Calculated properties

Pt3Al (Pm-3m, #221) by PBE -> a-axis length 3.920 Å, mass per unit volume 16.88 g cm⁻³, avg. NN distance r_NN 2.772 Å; vs experimental value: a = 3.877 Å (L1_2); Pt3Al (phase not stated): density = 17.453 g/cm³ (X-ray)
In2AlGaO6 (Cm, #8), (100) biaxial strain, ε = +1.5% by PBEsol -> a-axis length 11.94 Å, b lattice parameter 3.216 Å, lattice parameter c 6.067 Å, mass per unit volume 6.077 g cm⁻³, avg. NN distance r_NN 1.928 Å, smallest first-neighbour distance of gallium 1.850 Å
Mg2Zn3O5 (R3m), -2% biaxial strain in the (10-10) plane by PBEsol -> a-axis length 3.269 Å, lattice parameter c 38.53 Å, mass per unit volume 4.638 g cm⁻³, avg. NN distance r_NN 1.958 Å, smallest first-neighbour distance of oxygen 1.953 Å, longest O bond length in the first coordination shell 1.975 Å
LiNbO3-type zinc metagermanate (R3c, #161) by PBE -> a-axis length 5.092 Å, lattice parameter c 13.28 Å, mass per unit volume 6.217 g cm⁻³, avg. NN distance r_NN 1.923 Å, smallest first-neighbour distance of oxygen 1.903 Å, longest O bond length in the first coordination shell 2.005 Å
Sn2PF (Pmn21, #31) by rev-vdW-DF2 -> a-axis length 3.897 Å, b lattice parameter 9.934 Å, lattice parameter c 4.968 Å, mass per unit volume 4.963 g cm⁻³, avg. NN distance r_NN 2.455 Å
TaNbP2 (C2, #5), (010) biaxial strain, ε = +0.5% by PBE -> a-axis length 4.751 Å, b lattice parameter 11.36 Å, lattice parameter c 7.508 Å, mass per unit volume 8.699 g cm⁻³, avg. NN distance r_NN 2.539 Å, smallest first-neighbour distance of niobium 2.538 Å
NaLiTa2O6 (R3, #146) by PBEsol -> a-axis length 5.284 Å, lattice parameter c 14.90 Å, mass per unit volume 6.746 g cm⁻³, avg. NN distance r_NN 1.986 Å
brookite titanium(IV) oxide, uniaxial strain ε = -0.5% along [010] by PBE -> a-axis length 5.188 Å, b lattice parameter 9.218 Å, lattice parameter c 5.515 Å, mass per unit volume 4.023 g cm⁻³, avg. NN distance r_NN 1.887 Å, smallest first-neighbour distance of titanium 1.866 Å; vs experimental value: TiO2 (Pbca): a = 5.138 Å (single crystal, 298 K, single-crystal X-ray diffraction, on the paper's own axes); unstrained TiO2 (brookite, Pbca): density = 4.123 g/cm³ (298 K, X-ray cell volume)